DFT results

At the r²SCAN level, NaCl-type stannous selenide (1 1 0) (12.6 Å thick) shows an ionization potential (IP) of 4.5 eV. Experimentally, SnSe (orthorhombic (GeS-type, Pnma)) has an ionisation energy of 4.92 eV ((100) face, XPS secondary cut-off). According to LDA, the (100) surface of Zr2O2STe (space group P21) (11.6 Å film) has an ionization potential (IP) of 5.5 eV. At the revPBE level, a (001) film of Sc2InN3 (about 10 Å thick ({110} on the underlying cubic axes)) shows an ionization potential (IP) of 3.3 eV. According to r²SCAN, ordered Sn0.5Ge0.5 (11-20) (space group #186) (film thickness: 6.5 Å, termination: H) has an ionization potential (IP) of 5.1 eV. At the HSE06@PBE level, hexagonal zinc telluride (11-20) (space group #186) (8.7 Å thick) shows an ionization potential (IP) of 5.9 eV. Experiment gives ZnTe (cubic) an ionisation energy of 5.76 eV (298 K, photoelectric threshold). According to HSE06@PBE, ordered RbBr0.5I0.5 (1 1 0) (space group #123) (17.7 Å thick) has an ionization potential (IP) of 6.4 eV. According to r²SCAN, the (111) surface of diamond cubic Si (space group Fd-3m) (9.5 Å film, hydrogen-capped) has an ionization potential (IP) of 5.0 eV. At the LDA level, an isolated sheet of BiSbTe3 (space group #8) (1-layer slab) shows an ionization potential (IP) of 5.4 eV. At the HSE06 level, a (10-10)-oriented film of Sc2AlN3 (~8 Å thick ({211} of the parent cubic lattice), outermost Sc replaced by Lu) shows an ionization potential (IP) of 3.9 eV. At the PBEsol level, an isolated sheet of gallium monotelluride (GaTe) shows an ionization potential (IP) of 5.4 eV. According to PBE, ordered Ga0.2Al0.8P (1 0 0) (space group #82) (4.4 Å thick) has an ionization potential (IP) of 5.8 eV. At the HSE06@PBE level, an isolated sheet of WSeTe (space group #164) (1-layer slab) (remark: doubtful) shows an ionization potential (IP) of 5.5 eV.